Simulation summary

formula	space group	case	method	average volume per atom [A^3/atom]	experimental value
Hf2SnO5	Pnma	-	r2SCAN+rVV10	13	-
RaAg2Au4	C2/c	-	DFT-r2SCAN	23	-
trigonal RhZrTe4	P-3m1	-	r2SCAN+rVV10	27	-
monoclinic zirconium(IV) oxynitrate	Pc	-	r2SCAN+rVV10	14	-
NiCuAuSe	Immm	-	r2SCAN+rVV10	15	-
rhombohedral Bi2NiTcO6	R3	-	r2SCAN+rVV10	12	-
TaCoSi2	Pbam	-	DFT-r2SCAN	13	-
monoclinic CoFeVO5	C2/c	-	r2SCAN+U	12	-
CuMg3Ni2O6	Cm	-	r2SCAN+U	9	-
orthorhombic Cu2ZnO2	P212121	-	DFT-r2SCAN	13	-
trigonal FeNi9Al2	P-3m1	-	DFT-r2SCAN	11	-
tetragonal CaMg3Nb5	P4mm	-	DFT-r2SCAN	22	-
normal spinel Mg2TiO4	Fd-3m	no spin	DFT-r2SCAN	10	-
YBi2SbTe6	Pm	-	r2SCAN+rVV10	34	-
La2NiAl7	I41md	-	DFT-r2SCAN	20	-
triclinic ZrW2O7	P-1	-	r2SCAN+rVV10	12	-
orthorhombic Ti2RhCu2Ge2Si2	P212121	-	DFT-r2SCAN	14	-
marcasite lithium superoxide	-	-	r2SCAN+rVV10	9	volume = 9.61 Å³/atom (diffraction)
In9B	P63/mmc	-	DFT-r2SCAN	27	-
rhombohedral indium(III) antimonide	R-3m	-	r2SCAN+rVV10	35	InSb (F-43m): volume = 34.12 Å³/atom (diffraction)
monoclinic ZrAsF	Pc	-	r2SCAN+rVV10	17	-
monoclinic Cu2Al2O5	C2/m	-	DFT-r2SCAN	10	-
rhombohedral MgIn2Ga	R3m	-	DFT-r2SCAN	25	-
Ti2Si2O7	C2/m	-	r2SCAN+U	11	-
tetragonal barium ditelluride	I4/mcm	-	DFT-r2SCAN	40	-
tetragonal CrFe4SiB2	I4/mcm	-	DFT-r2SCAN	10	-
hexagonal Ge2TaSe4	P63/mmc	-	r2SCAN+rVV10	22	-
monoclinic SrBi2Se4	P21/m	spin polarization neglected	DFT-r2SCAN	32	-
VMoS4F	P1	-	r2SCAN+rVV10	18	-
GeSb2S7	P21	-	r2SCAN+rVV10	26	-
orthorhombic Au2AgGa	Pmmn	-	DFT-r2SCAN	17	-
orthorhombic BaFe2S4	Fddd	-	DFT-r2SCAN	25	-